## rhombohedral Ni2YGe (R-3m, No. 166)
TPSS results
density of states within about 0.2 eV of the Fermi energy: 0.633 states/eV per atom
avg. Fermi velocity v_F: 5.085 10⁵ m/s

## rhombohedral CrB2 (R-3m, No. 166), in the unit cell of MoB2
r²SCAN results
density of states within about 0.2 eV of the Fermi energy: 0.497 states/eV per atom

## tetragonal AgScO (P4/nmm, No. 129)
PBEsol+U results
density of states within about 0.2 eV of the Fermi energy: 0.234 states/eV per atom

## tetragonal BiPb2Sr (P4/mmm, No. 123), +1.6% (110) biaxial strain
vdW-DF-C09 results
remark: doubtful
density of states within about 0.2 eV of the Fermi energy: 0.565 states/eV per atom

## BaCo2SbAs (I4mm)
PBEsol+SOC results
density of states within about 0.2 eV of the Fermi energy: 0.917 states/eV per atom

## HfTaSi (Ima2)
HSE06 results
density of states within about 0.2 eV of the Fermi energy: 0.425 states/eV per atom

## hexagonal RuB (P63/mmc, No. 194)
optB88-vdW results
density of states within about 0.2 eV of the Fermi energy: 0.803 states/eV per atom
avg. Fermi velocity v_F: 3.713 10⁵ m/s

## PdCu6Ge (P-6m2)
LDA results
density of states within about 0.2 eV of the Fermi energy: 0.269 states/eV per atom

## tetragonal MnTe (P42/mnm, No. 136)
PBEsol results
remark: not the ground state
density of states within about 0.2 eV of the Fermi energy: 0.509 states/eV per atom
near-E_F spin polarization: -54.94 %
largest local spin magnetic moment μ_spin: 4.411 Bohr magnetons
experiment: MnTe (P63/mmc): ordered moment = 4.62 μB (single crystal, for Mn, 2 K, single-crystal neutron diffraction)

## tetragonal AgSrO2 (P4/mmm, No. 123)
PBEsol results
density of states within about 0.2 eV of the Fermi energy: 0.154 states/eV per atom
avg. Fermi velocity v_F: 8.318 10⁵ m/s
G_H: 51.76 GPa
Young's modulus (Voigt–Reuss–Hill average): 133.6 GPa
single-crystal elastic constant C11: 274.6 GPa
single-crystal elastic constant C12: 124.0 GPa

## tetragonal ordered Sn0.5Ge0.5P (I-42d, No. 122)
MS0 results
density of states within about 0.2 eV of the Fermi energy: 0.179 states/eV per atom

## rhombohedral AlZn2AuY4 (R-3m, No. 166)
PBEsol results
density of states within about 0.2 eV of the Fermi energy: 0.726 states/eV per atom
G_H: 35.52 GPa
Young's modulus (Voigt–Reuss–Hill average): 91.90 GPa
single-crystal elastic constant C11: 129.0 GPa
single-crystal elastic constant C12: 49.97 GPa
single-crystal elastic constant C13: 42.22 GPa

## rhombohedral Ru3W4 (R3m, No. 160)
r²SCAN+D3(BJ)-ATM+SOC results
density of states within about 0.2 eV of the Fermi energy: 0.904 states/eV per atom

## ScPtCu (I4mm)
HSE06 results
density of states within about 0.2 eV of the Fermi energy: 0.420 states/eV per atom
avg. Fermi velocity v_F: 5.375 10⁵ m/s

## tetragonal CdCuHf (P4/nmm, No. 129)
r²SCAN+SOC results
density of states within about 0.2 eV of the Fermi energy: 0.722 states/eV per atom

## L10 PtFe (P4/mmm, No. 123)
r²SCAN+SOC results
density of states within about 0.2 eV of the Fermi energy: 0.617 states/eV per atom
largest local spin magnetic moment μ_spin: 3.244 Bohr magnetons
maximum absolute local orbital moment: 0.059 Bohr magnetons
experiment: ordered moment = 2.8 μB (for Fe, by neutron diffraction, on a bulk sample)

## AuAg5 (P4/mmm)
r²SCAN results
density of states within about 0.2 eV of the Fermi energy: 0.265 states/eV per atom
Drude plasma energy ħω_p averaged over directions: 8.896 eV
ω_p (basal plane): 9.237 eV
Drude plasma energy ħω_p along the c axis: 8.170 eV
mean ρ_0 × λ over crystal directions: 8.867 10⁻¹⁶ Ω m²
bulk resistivity × MFP, basal plane: 8.196 10⁻¹⁶ Ω m²

## tetragonal Sn2Co (I4/mcm, No. 140)
HSE06 results
density of states within about 0.2 eV of the Fermi energy: 0.306 states/eV per atom

## LaAu2Zn2B (P4/mmm)
PBEsol results
density of states within about 0.2 eV of the Fermi energy: 0.606 states/eV per atom
G_H: 46.78 GPa
Young's modulus (Voigt–Reuss–Hill average): 123.8 GPa
single-crystal elastic constant C11: 210.7 GPa
single-crystal elastic constant C12: 85.15 GPa
single-crystal elastic constant C13: 70.18 GPa

## Al2Sn2Se3S (Fmm2), -4.5% uniaxial strain along [010]
r²SCAN results
density of states within about 0.2 eV of the Fermi energy: 0.226 states/eV per atom
strain-induced change in total energy: 5.632 meV atom⁻¹
σ (uniaxial, tension positive): -1.789 GPa

## orthorhombic PtRuMoW (Pmmm, No. 47), in the unit cell of NbMoRuPt
HSE12s+SOC results
density of states within about 0.2 eV of the Fermi energy: 0.449 states/eV per atom
avg. Fermi velocity v_F: 6.806 10⁵ m/s

## hexagonal Mn3Si (P63/mmc, No. 194)
HSE06 results
remark: not the ground state
density of states within about 0.2 eV of the Fermi energy: 0.528 states/eV per atom
near-E_F spin polarization: -50.84 %
largest local spin magnetic moment μ_spin: 4.117 Bohr magnetons
experiment: Mn3Si (Heusler type, Fm-3m): ordered moment = 0.2 μB (for Mn, Mn II site, approximate)

## hexagonal Sc2AsTe (P63/mmc, No. 194)
AM05 results
density of states within about 0.2 eV of the Fermi energy: 0.535 states/eV per atom

## hexagonal InPt5 (P-62m, No. 189), -1.6% (0001) biaxial strain
r²SCAN results
density of states within about 0.2 eV of the Fermi energy: 0.997 states/eV per atom
strain-induced change in total energy: 7.931 meV atom⁻¹
average in-plane stress (tensile positive): -5.129 GPa